At the hybrid DFT (HSE06) level, manganese copper nitride (Mn3CuN) (P-4m2) (lattice parameters set to Mn3GaN values) shows a net magnetization of 0.00 μB per atom.
According to hybrid DFT (HSE06), SnSi7 (P3m1) (remark: doubtful) has a calculated energy gap of 0.26 eV.
At the DFT (r2SCAN) level, LaSc2In2Ga (I4/mmm) shows a density of 6.146 g/cm^3, a ⟨dNN⟩ of 3.068 Å, a unit-cell parameter a of 5.094 Å, a c of 21.99 Å, an average nearest-neighbor distance around In (CN = 13) of 3.279 Å and an average nearest-neighbor distance around Ga (CN = 13) of 3.317 Å.
According to sX-LDA, SrPb2Bi (P4/mmm) (+0.8% biaxial strain in the (110) plane) has a calculated energy gap of 0.00 eV.
At the PBE0 level, cadmium diarsenide (CdAs2) (I4122) (ε_biax = -3% in the (001) plane, all other strains zero) shows a calculated min. direct gap of 2.107 eV.
According to DFT (PBEsol), RbAg2H3 (Immm) has an atomic volume of 14.4 Å3/atom.
At the evGW0@r2SCAN level, Ag4Au4Se3S (Cm) shows a calculated energy gap of 1.29 eV.
According to DD-RSH-CAM, MoN2 (P63/mmc) has a calculated energy gap of 1.41 eV.
At the r2SCAN+D3(BJ)-ATM level, Sc6O (P-31m) shows a ΔEf of -0.92 eV atom⁻¹.
At the PET-MAD-S 1.6 (machine-learned potential) level, MgZn2WN4 (I-42m) shows a Hill shear modulus of 68.29 GPa, an E_VRH of 176.7 GPa, an elastic constant C11 of 207.7 GPa, an elastic constant C12 of 109.4 GPa, an elastic constant C13 of 115.6 GPa and an elastic constant C33 of 191.4 GPa.
At the HSEsol level, Sc3OsRuAu (I4/mmm) shows a density of electronic states g(E) within roughly 0.4 eV on either side of the Fermi level of 0.308 states/eV per atom, a highest Gamma-point phonon wavenumber of the calculated cell of 337.4 1/cm and a mixing enthalpy with respect to P4/mmm Sc3Ru2Au and P4/mmm Sc3Os2Au of -1.558 meV/atom.
At the hybrid DFT (HSE06) level, Mg2LiAg (Fm-3m) shows a density of electronic states g(E) within roughly 0.2 eV on either side of the Fermi level of 0.296 states/eV per atom and a mean magnitude of the group velocity on the Fermi surface of 11.92 10⁵ m/s.
At the MACE-MPA-0 (machine-learned potential) level, CsRb2NbSe3Te (Cm) shows a B0 of 14 GPa.
According to DFT (r2SCAN), BaIrSiO6 (P312) has a density of electronic states g(E) within roughly 0.2 eV on either side of the Fermi level of 0.197 states/eV per atom, a spin polarization near the Fermi level of 64.07 % and a highest spin magnetic moment among all atomic sites of 1.266 μ_B.
At the DFT (PBEsol) level, TiZrV2N4 (P3m1) shows a density of electronic states g(E) within roughly 0.2 eV on either side of the Fermi level of 0.539 states/eV per atom, a Hill shear modulus of 69.09 GPa, an E_VRH of 189.0 GPa, an elastic constant C11 of 317.1 GPa, an elastic constant C12 of 268.7 GPa and an elastic constant C13 of 110.8 GPa.
According to DFT (PBEsol), Sc4PAs3 (Cmmm) (+3% uniaxial strain along [010], other dimensions held) has a lowest ω_opt(Γ) (< 0 if imaginary) of 110.3 1/cm.
At the BEEF-vdW level, CdAl2Se3Te (P1) shows a ΔEf of -0.73 eV atom⁻¹.
At the PET-MAD-S 1.6 (machine-learned potential) level, Mg2Y2ZnAu3 (I4mm) shows a ΔEf of -0.64 eV atom⁻¹.
According to DFT (r2SCAN), TaV3Ga4 (Cm) has an average nearest-neighbor distance around Ta (CN = 11) of 2.745 Å and an average nearest-neighbor distance around V (CN = 11) of 2.728 Å.
At the BLYP level, SrAg2Se2 (R-3m) shows an atomic volume of 26.4 Å3/atom.
According to PBEsol+SOC, MnVCo6Si4 (C2/m) has a calculated energy gap of 0.00 eV.
At the DFT (PBEsol) level, aluminium oxide (Al2O3) (Cmc21) (biaxial ε∥ = +2%, (001) plane) shows an atomic volume of 13.7 Å3/atom. Experimentally, unstrained Al2O3 (R-3c) has a volume of 8.47 Å³/atom (diffraction).
According to SCAN, BeSnSb2 (I-42d) (remark: doubtful: the gap is so narrow that the bands may be crossed or inverted) has a calculated energy gap of 0.12 eV.
According to Stillinger-Weber (force field), CdHg2ZnTe4 (P-4m2) has a B0 of 45 GPa.